DFT results

formula & space group & system & method & electrical resistivity at 300 K [μΩ-cm] & lab value \\
\hline
Pd$_{3}$AuZn$_{4}$ & P4/mmm & - & GGA-PBEsol & 7.7 & - \\
Ca$_{2}$PdCuAl$_{4}$ & Amm2 & - & r2SCAN meta-GGA & 17.8 & - \\
bcc Ta & - & sheared by +6.75% between the [110] and [001] axes & GGA-PBEsol & 14.7 & unstrained Ta (bcc, Im-3m): resistivity 12.5 μΩ cm (298 K) \\
Ti$_{2}$AlN & R3m & - & GGA-PBEsol & 18.0 & Ti2AlN (P63/mmc): resistivity 25 μΩ cm (300 K, residual resistivity ratio 8.6) \\
Hf$_{2}$GaSb$_{3}$ & P$\bar{4}$m2 & same cell size and shape as Hf$_{2}$SnSb$_{3}$ & GGA-PBEsol & 51.8 & - \\
Ca2GaSi & Amm2 & - & r2SCAN meta-GGA & 36.4 & - \\
Nb$_{3}$C & Cmcm & same cell size and shape as V$_{3}$C & GGA-PBEsol & 15.1 & - \\
BaZr$_{2}$As$_{2}$ & I4/mmm & - & GGA-PBEsol & 48.5 & - \\
Y$_{2}$Sc$_{2}$Si$_{2}$N & I4/mmm & same cell size and shape as Y$_{2}$Sc$_{2}$Ge$_{2}$N & GGA-PBEsol & 80.5 & - \\
C54 TiSi$_{2}$ & - & - & r2SCAN meta-GGA & 11.2 & resistivity 16.9 μΩ cm (bulk material, depends strongly on preparation) \\
LaCo$_{2}$B$_{2}$ & I4/mmm & at 6 GPa & GGA-PBEsol & 17.9 & LaCo2B2 (I4/mmm) at ambient pressure: resistivity 70 μΩ cm (polycrystal, 300 K, DC four-probe) \\
LaSc$_{2}$InN & P4/mmm & - & GGA-PBEsol & 37.0 & - \\